Simulation summary

compound, space group, experiment, method, remark, highest zone-center phonon [cm⁻¹]
brucite magnesium hydroxide, -, "highest zone-centre phonon = 3698 cm⁻¹ (brucite, powder, FTIR)", LDA, without LO-TO splitting, 3639
tetragonal barium molybdate, -, highest zone-centre phonon = 892 cm⁻¹ (spontaneous Raman), "r2SCAN, harmonic", without LO-TO splitting, 908
rock-salt magnesium sulfide, -, highest zone-centre phonon = 240 cm⁻¹ (infrared spectroscopy), r2SCAN+D3, without LO-TO splitting, 250
zinc-blende boron arsenide, -, "highest zone-centre phonon = 698 cm⁻¹ (zinc blende, single crystal, 294 K, Raman spectroscopy)", revTPSS, without LO-TO splitting, 686
CZTSe, No. 121, "Cu2ZnSnSe4 (I-4): highest zone-centre phonon = 236 cm⁻¹ (powder, Raman)", PBE, without LO-TO splitting, 213
potassium chloride, -, highest zone-centre phonon = 145.4 cm⁻¹, revPBE, without LO-TO splitting, 106
MAX-phase CGeV2, -, -, "r2SCAN, harmonic", without LO-TO splitting, 665
sylvanite (AgAuTe4), -, "highest zone-centre phonon = 158 cm⁻¹ (300 K, polarized Raman)", PBE+D3, without LO-TO splitting, 167